DFT results

With HSE06, we obtain for TaCu₃S₃Te [R3m] (+1% uniaxial strain along [1-100]) a mean atomic volume of 22.9 A^3/atom.
With rVV10, we obtain for ScB₂N₃ [P6₃/m] a mean atomic volume of 10.4 A^3/atom.
With HISS, we obtain for Pd₆TaMg [P4/mmm] a mean atomic volume of 15.2 A^3/atom.
Calculations on ScGaGe [Cmcm] with r2SCAN yield a mean atomic volume of 18.1 A^3/atom.
Calculations on Ca2VCrF10 [P-1] (at 6 GPa) with r2SCAN yield a mean atomic volume of 12.3 A^3/atom.
Calculations on Pd₃Pt₂Si₄ [P3m1] (at 5 GPa) with PBEsol+SOC yield a mean atomic volume of 15.3 A^3/atom.
Calculations on Sn₃Ge₅Se₈ [Cm] with PET-MAD-S 1.6 (machine-learned potential) (remark: doubtful: it relaxed to a cell whose proportions differ from the given one's by over 8%) yield a mean atomic volume of 25.4 A^3/atom.
Calculations on ZnCa₄S₅ [R3̄m] with PBEsol yield a mean atomic volume of 21.0 A^3/atom.
Calculations on Mo₃Nb₂Ta [P4/mmm] with PBEsol yield a mean atomic volume of 16.3 A^3/atom.
With r2SCAN+rVV10, we obtain for CuAl₂GeO₅ [P3m1] a mean atomic volume of 10.1 A^3/atom.
Calculations on ZrSeTe [I2₁2₁2₁] with PET-OMat-S (machine-learned potential) yield a mean atomic volume of 38.2 A^3/atom.
Calculations on Mg₂Ca₂SiGe [P2₁/m] with MACE-MPA-0 (machine-learned potential) yield a mean atomic volume of 23.1 A^3/atom.
Calculations on Cs2IrF6 [Fm-3m] (+1% biaxial strain in the (111) plane) with CHGNet 0.3.0 (machine-learned potential) yield a mean atomic volume of 22.0 A^3/atom. As measured, unstrained Cs2IrF6 (P-3m1) has a volume of 18.78 Å³/atom (296 K, diffraction).
Calculations on C₄H₉NO₄Se [Pc] (at 2 GPa) with rVV10 yield a mean atomic volume of 9.0 A^3/atom.
With PBEsol, we obtain for AuV [P4/mmm] (+1.5% uniaxial strain along [001]) a mean atomic volume of 14.9 A^3/atom.
Calculations on β-lead(II) oxide (+3.6% biaxial strain in the (100) plane) with rev-vdW-DF2 yield a mean atomic volume of 20.6 A^3/atom. In the lab, unstrained PbO (Pbcm) shows a volume of 19.30 Å³/atom (diffraction).
With r2SCAN, we obtain for PdTcO₄ [P2₁/c] a mean atomic volume of 10.9 A^3/atom.
With GFN1-xTB (tight binding), we obtain for Bi₃SbSeTe₅ [R3m] a mean atomic volume of 29.5 A^3/atom.
Calculations on Co2Ge3Si [Aem2] with PBEsol yield a mean atomic volume of 13.6 A^3/atom.
Calculations on CuIrSnSe4 [Imma] with MACE-MPA-0 (machine-learned potential) yield a mean atomic volume of 22.2 A^3/atom.
Calculations on rock-salt CdTe [Fm-3m] (+1.6% uniaxial strain along [001]) with PBEsol yield a mean atomic volume of 27.0 A^3/atom. Experimentally, unstrained CdTe (F-43m) has a volume of 34.01 Å³/atom (diffraction).
Calculations on Ce₂Se₂BrCl [P4̄m2] (-2% uniaxial strain along [001]) with PBEsol yield a mean atomic volume of 24.0 A^3/atom.
Calculations on C₁₀H₆O₆ [C2/c] (at 6 GPa) with PET-OMAD-S+D3(BJ) (machine-learned potential) yield a mean atomic volume of 7.9 A^3/atom. Experiment gives C10H6O6 (C2/c) at ambient pressure a volume of 10.47 Å³/atom (296 K, diffraction).
With rev-vdW-DF2, we obtain for SnNiAuAg [P3m1] a mean atomic volume of 17.7 A^3/atom.
Calculations on cyclohexasulfur (sulfur) with r2SCAN+D3(BJ) yield a mean atomic volume of 23.1 A^3/atom. As measured, S (R-3) has a volume of 23.56 Å³/atom (183 K, diffraction).
With r2SCAN+D3(BJ), we obtain for n-decane (C₁₀H₂₂) (at 0.5 GPa) a mean atomic volume of 7.0 A^3/atom. As measured, C10H22 (P-1) at ambient pressure has a volume of 7.93 Å³/atom (150 K, diffraction).
Calculations on layered lithium nickel oxide (at 8 GPa) with MACE-MPA-0 (machine-learned potential) yield a mean atomic volume of 8.2 A^3/atom.
Calculations on NbLu₂LiO₆ [P2₁/c] (+0.8% biaxial strain in the (010) plane) with HSE06 yield a mean atomic volume of 11.8 A^3/atom.
Calculations on Al₇P₅As₂ [I4̄m2] with GFN1-xTB (tight binding) yield a mean atomic volume of 21.5 A^3/atom.
With MS-B86bl, we obtain for SrMoPO2 [P4/mmm] (at 16 GPa) a mean atomic volume of 14.5 A^3/atom.
Calculations on TaTiBa₂O₆ [Fm3̄m] with PBEsol yield a mean atomic volume of 13.1 A^3/atom.
With r2SCAN, we obtain for In₂AgAu₉ [P4/mmm] a mean atomic volume of 18.1 A^3/atom.